First-principles data

MACE-MPA-0+D3(BJ) (machine-learned potential) predicts that trigonal BaSiN₂ (space group P3m1, trigonal) has a lowest q = 0 optical phonon frequency ν_opt (minus sign if imaginary) of 112.4 cm⁻¹. PW91 gives Ru3NiSi8 (space group Cmmm) an average volume per atom of 15 Å³/atom. PET-OMAD-S (machine-learned potential) predicts that trigonal Ga₂PAs (space group P3m1, trigonal) (ε_biax = +3% in the (0001) plane) has an average volume per atom of 22 Å³/atom. revTPSS gives tetragonal intermetallic MoAl₃ (space group P4/mmm, tetragonal) a DOS near E_F (about ±0.2 eV) of 0.523 states/eV per atom and a Fermi-surface average of v_F of 5.704 10⁵ m/s. PBE gives cubic aluminum nitride (AlN) (space group F4̄3m, cubic) (ε_biax = +0.8% in the (110) plane) a theoretical density of 3.155 g/cm3, an average nearest-neighbor distance of 1.910 Å, a shortest N–neighbor distance in the first coordination shell of 1.910 Å, a maximum distance from N to its first-shell neighbors of 1.917 Å and an ε_zz (z normal to the (110) plane) of -0.360 %. As measured, unstrained AlN (P63mc) has a density of 3.3 g/cm³ (ceramic, AlN > 97%). LDA gives Na3OCl (space group Pm-3m) (-2% biaxial strain in the (001) plane) a mean electronic dielectric constant ε_∞ of 2.971, a zero-frequency electronic refractive index (directional average) of 1.724 and a signed birefringence (n_ε − n_ω) of 0.006. PBEsol gives trigonal cesium thallium tin fluoride (CsTlSnF₆) (space group P3m1, trigonal) a theoretical density of 5.563 g/cm3, an average nearest-neighbor distance of 2.185 Å, a unit cell dimension a of 6.159 Å, a lattice parameter c of 5.180 Å and an average Tl-site bond length (12 nearest neighbors) of 3.157 Å. PW91 predicts that monoclinic intermetallic PdNiAuAg (space group Cm, monoclinic) has a DOS near E_F (about ±0.2 eV) of 0.990 states/eV per atom, a Fermi-surface average of v_F of 2.746 10⁵ m/s, a spin polarisation of the electronic states near the Fermi level of -59.57 % and a maximum spin magnetic moment on a single atom of 0.462 Bohr magnetons. PBEsol predicts that orthorhombic barium strontium zirconium oxide (BaSrZr₂O₆) (space group Cmmm, orthorhombic) has a computed bandgap of 3.1 eV. PBE+D3(BJ) gives rhombohedral magnesium zinc oxide (Mg₅Zn₃O₈) (space group R3m, rhombohedral) a computed bandgap of 1.9 eV. LDA predicts that trigonal sodium lithium niobium oxide (NaLiNb₂O₄) (space group P3̄m1, trigonal) (remark: doubtful: it includes the strain energy of another functional's geometry) has a formation energy of -2.7 eV atom⁻¹. LDA predicts that cubic indium nitride (InN) (space group F4̄3m, cubic) (uniaxial strain ε = +2% along [111]) (remark: without LO-TO splitting) has a maximum zone-center phonon frequency (no LO-TO splitting) of 462 cm⁻¹. Experiment gives InN (F-43m) a highest zone-centre phonon of 457 cm⁻¹ (film, Raman scattering). LDA gives tetragonal gold iodide (AuI) (space group P4₂/ncm, tetragonal) a mean electronic dielectric constant ε_∞ of 8.018 and a zero-frequency electronic refractive index (directional average) of 2.832. PET-MAD-S 1.6 (machine-learned potential) gives orthorhombic Pb₄SSeTe₂ (space group Pmm2, orthorhombic) an average volume per atom of 32 Å³/atom. PBE predicts that tetragonal strontium titanium lead oxide (Sr₂TiPbO₆) (space group P4/mmm, tetragonal) (remark: doubtful: the gap is so narrow that the bands may be inverted) has an average electron effective mass of 0.19 mₑ. MACE-MPA-0+D3(BJ) (machine-learned potential) gives tetragonal potassium mercury titanium telluride (K₂HgTiTe₄) (space group I4̄2m, tetragonal) (ε_biax = -4.5% in the (001) plane) (remark: without LO-TO splitting) a maximum zone-center phonon frequency (no LO-TO splitting) of 257 cm⁻¹.